{"compound": "BiSb(11-20) surface", "space_group": "R3m", "system": "4.4 Å thick film", "method": "DFT (PBEsol)", "mean distance to the nearest neighbour [Å]": 2.966, "distance between the film's outermost nuclei [Å]": 2.437, "shortest distance between two atoms [Å]": 2.966}
{"compound": "MgSn3O4", "space_group": "Pmm2", "system": "two-dimensional structure, 2 monolayers", "method": "PBE+D3(BJ)", "cleavage energy [J/m²]": 0.49}
{"compound": "Sn4SiGe5", "space_group": "Imm2", "system": "antimony dopant on a tin site (Sb_Sn) (site 2 of 4), 12.5% Sb substitution", "method": "TPSS", "density of states within about 0.4 eV of the Fermi level [states/eV per atom]": 0.180}
{"compound": "As2FeAlO6", "space_group": "R3m", "method": "DFT (PBEsol)", "lattice constant a [Å]": 5.421, "lattice constant c [Å]": 14.25}
{"compound": "InGa2AlO6", "space_group": "R3", "method": "SevenNet-l3i5 (machine-learned potential)", "elastic constant C44 [GPa]": 69.80, "highest zone-centre vibration of the computed cell [cm⁻¹]": 647.4, "energy of mixing from Ga3AlO6 and In3AlO6 in the R3 structure [meV/atom]": 16.22, "Poisson's ratio (Hill average)": 0.310, "longitudinal speed of sound in a polycrystal [km/s]": 7.030, "transverse speed of sound in a polycrystal [km/s]": 3.687}
{"compound": "2H-MoSe2", "system": "neutral molybdenum vacancy (V_Mo), in the molybdenum-rich limit, using a cell of 24 atoms", "method": "DFT-LDA", "defect formation energy [eV]": 5.14}
{"compound": "Li4H4SeSO10", "space_group": "P1", "method": "mBJ", "mean electron mass [electron masses]": 2.16}
{"compound": "InAl4P3As2(11-20) surface", "space_group": "R3m", "system": "4.0 Å thick film", "method": "LAK", "ionization potential [eV]": 6.09}
{"compound": "hexagonal Gd2O2S", "method": "DFT (PBE)", "volume [Å³ per atom]": 17.3, "observed": "volume = 17.12 Å³/atom (diffraction)"}
{"compound": "InTe", "system": "two-dimensional structure", "method": "AM05", "electron affinity [eV]": 3.59}
{"compound": "zinc-blende GaP(110) surface", "system": "3.9 Å thick film", "method": "HSE06@PBE", "computed smallest direct gap [eV]": 2.833, "observed": "bulk GaP (F-43m): smallest direct gap = 2.77 eV (298 K, spectroscopic ellipsometry)"}
{"compound": "TlGaGe2Te2", "space_group": "R3m", "method": "r2SCAN+rVV10", "remark": "doubtful: it includes the strain energy of another functional's geometry", "energy of formation [eV per atom]": -0.13}
{"compound": "AlBN2", "system": "two-dimensional structure", "method": "r2SCAN meta-GGA", "remark": "doubtful: the cell and its end members may not have kept one structure", "energy of mixing from BN and AlN as such sheets [meV/atom]": 299.1}
{"compound": "Ta2Mo", "space_group": "Fmmm", "method": "DFT (PBE)", "density of states within about 0.4 eV of the Fermi level [states/eV per atom]": 0.885}
{"compound": "Ta3NbS8", "space_group": "P-3m1", "system": "two-dimensional structure, 2 monolayers", "method": "r2SCAN+SOC", "work function [eV]": 5.27}
{"compound": "Li2CdSiO4", "space_group": "Pmn21", "method": "DFT-LDA", "volume [Å³ per atom]": 10.5, "observed": "Li2CdSiO4 (Pnma): volume = 11.11 Å³/atom (diffraction)"}
{"compound": "Ga2Al2P3As(010) surface", "space_group": "Cm", "system": "5.9 Å thick film", "method": "WC", "ionization potential [eV]": 5.51}
{"compound": "NbMoPd2Si2", "space_group": "Pmn2_1", "method": "PET-OMat-S (machine-learned potential)", "volume [Å³ per atom]": 14.9}
{"compound": "Sb2SeTe2(010) surface", "space_group": "Cm", "system": "8.4 Å thick film", "method": "HSEsol", "computed band gap [eV]": 1.39, "observed": "bulk Sb2SeTe2 (alloy, R-3m): band gap = 0.24 eV (300 K, infrared transmission)"}
{"compound": "Zr3C2N(10-10) surface", "space_group": "P6_322", "system": "9.7 Å thick film", "method": "DFT-LDA", "density of states within about 0.2 eV of the Fermi level [states/eV per atom]": 0.433}
{"compound": "Hg2ZnS2Se", "space_group": "P3m1", "system": "(11-20) surface, 8.3 Å film", "method": "DFT (PBE)", "mean distance to the nearest neighbour [Å]": 2.447, "distance between the film's outermost nuclei [Å]": 7.120, "shortest distance between two atoms [Å]": 2.313}
{"compound": "Na2ZnGeO4", "space_group": "C2/m", "system": "gallium dopant on a zinc site (Ga_Zn), 1/4 substitution", "method": "PET-OMat-S (machine-learned potential)", "substitution energy [eV]": 0.18}
{"compound": "C15 ZrNi2", "system": "scandium dopant on a zirconium site (Sc_Zr), 25% Sc substitution", "method": "DFT (PBEsol)", "density of states within about 0.4 eV of the Fermi level [states/eV per atom]": 0.907}
{"compound": "TlI", "space_group": "Cmcm", "method": "DFT-LDA", "volume [Å³ per atom]": 35.4, "observed": "volume = 38.86 Å³/atom (diffraction)"}